compound & space group & system & method & remark & result & measured \\
\hline
Ba2ZrSnO6 (barium zirconium tin oxide) & Fm-3m, #225 & pressurized to 4 GPa & HSE06@PBE & - & calculated E_gap 6.37 eV & BaZr0.5Sn0.5O3 (alloy, Pm-3m) at ambient pressure: band gap 4.2 eV (UV-vis diffuse reflectance at room temperature) \\
ZrPtS2Se2 & - & 2D sheet, +3% uniaxial strain along the shortest lattice vector & DFT-PBEsol & - & hole effective mass (harmonic mean over directions) 0.621 m_0; strain-induced change in total energy 7.566 meV atom⁻¹; uniaxial stress (tension positive) 2.241 N/m & - \\
MgZnSe2 (magnesium zinc selenide) & P63mc, #186 & - & DFT-PBE & - & C13 31.13 GPa; C33 92.43 GPa; C44 16.72 GPa & - \\
AlN (aluminum nitride) & Pa-3, #205 & - & r2SCAN+rVV10 & doubtful: it includes the strain energy of another functional's geometry & ΔE relative to the WZ phase 455.6 meV atom⁻¹ & - \\
RuIr3O8 (ruthenium iridium oxide) & R-3, #148 & (11-20)-plane biaxial strain: +2% & MACE-MPA-0 (machine-learned potential) & - & average volume per atom 10.4 Å3/atom & - \\
Hg2ClI & I4mm, #107 & uniaxial [110] strain of +3%, laterally clamped & rev-vdW-DF2 & without LO-TO splitting & highest-frequency Γ mode without LO–TO splitting 232 cm-1 & - \\
TaNbVN3 (tantalum niobium vanadium nitride) & P-6, #174 & (0001)-plane biaxial strain: -3% & PET-MAD-S 1.6 (machine-learned potential) & - & strain-induced change in total energy 38.09 meV atom⁻¹; average of the two in-plane principal stresses (tension taken as positive) -19.62 GPa & - \\
CoNiSn2 & Pnnm & - & DFT-r2SCAN & - & mean density of states in a window of roughly ±0.2 eV centred on EF 0.567 states/eV per atom & - \\
Al3GaP2As2 & Fmm2, #42 & fixed Al3InP2As2 cell & DFT-PBE & - & ⟨dNN⟩ 2.461 Å; average Ga-site bond length (4 nearest neighbors) 2.488 Å & - \\
IrCo7Si4 (iridium cobalt silicide) & Pmm2, #25 & - & DFT-PBEsol & - & average volume per atom 10.9 Å3/atom & - \\
HfZr3O8 & Amm2 & +0.5% uniaxial strain along [100] & DFT-PBE & - & electron effective mass m* 0.83 m_0 & - \\
Sn2GeSi3N8 & Pm, #6 & (001)-plane biaxial strain: -3% & DFT-PBEsol & - & a 7.747 Å; unit-cell parameter b 3.000 Å; c 8.076 Å; theoretical density 4.999 g/cc; ⟨dNN⟩ 1.781 Å; shortest bond length from Sn to its first coordination sphere 1.958 Å & - \\
LaLuAl2O6 (lanthanum lutetium aluminum oxide) & R32, #155 & - & SevenNet-0 (machine-learned potential) & - & average volume per atom 10.6 Å3/atom & - \\
GaAl2InO6 (gallium aluminum indium oxide) & Cm, #8 & (001)-plane biaxial strain: +1% & DFT-PBE & - & longest Al bond length in the first coordination shell 2.097 Å; relative change in the (001) interplanar spacing -0.755 % & - \\
intermetallic W6Mo & Fmmm, #69 & - & DFT-PBEsol & - & average volume per atom 15.7 Å3/atom & - \\
Al4As3P & P-43m, #215 & - & DFT-PBEsol & without LO-TO splitting & highest-frequency Γ mode without LO–TO splitting 396 cm-1 & - \\